Benchmark for TaNiB2 (Pnma)

Volume
- calculated, a learned potential, on a structure that the potential relaxed and DFT didn't, by a learned potential, on a structure that it relaxed and DFT didn't: 9.46 Å³/atom
- experiment: 9.58 Å³/atom (diffraction)